According to DFT-r2SCAN, NiPSe (space group Pbcn) has a shear modulus of 39 GPa and an elastic modulus of 94 GPa. According to DFT-r2SCAN, the (112) surface of zirconium nickel tin (space group Pnma) has a specific surface energy of 1.5 J/m². At the DFT-r2SCAN level, Al3ErIr2 (space group P6/mmm) (remark: 4f levels left out) shows a calculated band gap Eg of 0.0 eV. At the RPBE level, the (111) surface of Al2GaMg (space group P4/mmm) (slab: large) shows a Cl adsorption energy (RPBE) of -1.19 eV, a RPBE adsorption energy of OH of -0.99 eV and a RPBE adsorption energy of Cl relative to that of OH of -0.20 eV. At the evGW0 from r2SCAN level, Al6C6Ca2Sr (space group P-31m) shows an evGW0 direct band gap of 2.08 eV. According to DFT-r2SCAN, La3GaHf5Se3S10 (space group C2/m) has a bulk elastic modulus of 48 GPa. At the DFT-HSE06 level, WSeS (space group P321) shows a calculated Eg (direct) of 1.69 eV. Experiment gives WSeS (alloy, P63/mmc) an optical gap of 1.77 eV (1 layer, micro-photoluminescence peak). According to DFT-r2SCAN, m-lanthanum niobate has a calculated band gap Eg of 4.3 eV. In the lab, it shows a band gap of 4.35 eV (monoclinic fergusonite, powder, UV-vis diffuse reflectance). According to DFT-HSE06, GeSnTe2 (space group Pmc2_1) has a calculated band gap Eg of 0.5 eV. According to DFT-r2SCAN, KTi3Mo10S26 (space group Pm) has a bulk elastic modulus of 25 GPa. According to DFT-r2SCAN, S4Tb2Zn (space group Pnma) has a shear modulus of 29 GPa and an elastic modulus of 77 GPa. At the RPBE against the same mixture relaxed again level, HgK2S4Sn (space group I-42m) (compare: mixture) shows a ΔE_RPBE vs. competing-phase mixture of 15 meV/atom. According to r2SCAN+U+rVV10, the (11-1) surface of CuTaO3 (space group P21/c) has a specific surface energy of 1.0 J/m². At the DFT-PBEsol level, IrRu6Sc4Ti4W (space group Fm-3m) shows a ΔHf of -0.5 eV atom⁻¹. At the DFT-r2SCAN level, Ir6BeZnGa4 (space group P4mm) shows a shear modulus of 106 GPa and an elastic modulus of 278 GPa. At the r2SCAN+rVV10 level, BiNi5SeTa (space group Cmmm) shows a crystallographic density Dx of 10.11 g/cc, a cohesive energy Ec of 5.00 eV atom⁻¹ and a density of states at the Fermi level of 0.499 per eV per atom. At the DFT-r2SCAN level, silicon disulfide (space group C2/c) shows a ΔHf of -0.7 eV atom⁻¹. In the lab, SiS2 (Ibam) shows a formation enthalpy of -250.6 kJ/mol, or -0.8658 eV/atom (298 K). At the DFT-r2SCAN level, the (112) surface of Al2CuN4P (space group I-42m) (remark: may be polar) shows a specific surface energy of 2.6 J/m². At the r2SCAN+rVV10 level, Ag2GeSSe2 (space group Cmc2_1) shows a net spin moment of 0.0 Bohr magnetons per atom. At the DFT-r2SCAN level, GaMn5 (space group Cmmm) shows a net spin moment of 0.0 Bohr magnetons per atom. According to DFT-r2SCAN, Os5ZnAl7 (space group I4mm) has a ΔHf of -0.4 eV atom⁻¹. At the DFT-r2SCAN level, Be2MnP2 (space group P-3m1) shows a bulk elastic modulus of 93 GPa. At the the study of adsorption in HSE06+D4 (starting from r2SCAN's structures) level, the (110) surface of chalcopyrite copper aluminum disulfide shows a HSE06+D4 adsorption energy of hydrogen of 0.86 eV. According to DFT-r2SCAN, Y2Mo3O12 (space group Pbcn) has a crystallographic density Dx of 3.77 g/cc and a cohesive energy Ec of 6.16 eV atom⁻¹. Experimentally, Y2Mo3O12 (tetragonal, P-421m) has a density of 4.79 g/cm³.